[GFN1-xTB (tight binding)] GeSi5N8 (I-4), +1.5% biaxial strain in the (100) plane: computed smallest direct gap = 3.636 eV
[rev-vdW-DF2] Ni2P2S3Se3 (R3): computed smallest direct gap = 0.353 eV
[HSE06@PBE] SbI3 (P63), -2.4% uniaxial strain along [11-20]: computed smallest direct gap = 2.462 eV [expt.: unstrained SbI3 (R-3): band gap = 2.3 eV]
[SCAN] Ag2S (Cmcm), -2.4% biaxial strain in the (001) plane, other dimensions held: computed smallest direct gap = 1.389 eV [expt.: unstrained Ag2S (α, P21/c): band gap = 0.9 eV (bulk, approximate value)]
[HSE06@PBE] Sr₂PbMgNb₂O₉ (P3̄m1), external pressure of 15 GPa: computed smallest direct gap = 5.082 eV
[B3LYP] ordered PbS₀.₅Te₀.₅ (Pm): computed smallest direct gap = 1.482 eV
[PBE0] Al2SbAs (P-4m2), on the lattice of Ga2SbAs: computed smallest direct gap = 1.971 eV
[HSE06@PBE] alpha-Li₃Sb: computed smallest direct gap = 2.468 eV [expt.: Li3Sb (Fm-3m): smallest direct gap = 3.1 eV (film, optical)]